HSE06 predicts that B10Ba2O17 (P-1) (with r2SCAN cell and atomic positions) (remark: it relaxed far from the starting structure) has a theoretical band gap of 7.63 eV.
Measurements on HgIn2Te4 (I-4) find a band gap of 0.86 eV. optB88-vdW gives defect chalcopyrite HgIn2Te4 a theoretical band gap of 0.38 eV.
In the lab, Cs4PbBr6 (R-3c) shows an optical gap of 3.6 eV (powder, 295 K, diffuse reflectance). B3LYP predicts that zero-dimensional perovskite tetracesium lead hexabromide (R-3c) has a theoretical band gap of 5.19 eV.
When Bi2S3 (Pnma) is measured, the band gap is 1.3 eV (orthorhombic). HSE06 predicts that orthorhombic bismuth(III) sulfide (at the r2SCAN+rVV10 geometry) has a theoretical band gap of 1.98 eV.